Calculated properties

In the lab, ZrTe2 (P-3m1) shows a formation enthalpy of -294.1 kJ/mol (powder, 298.15 K, fluorine combustion calorimetry). We ran GGA-PBE on 1T-ZrTe$_{2}$ and found that its formation energy from the elements is -0.89 eV atom⁻¹.
When F|Ge2|F at +1.2% strain with 10.5×10¹² electrons per cm² is calculated with r2SCAN meta-GGA, the Stark-effect gap shift ΔE$_{g}$ is -8 meV.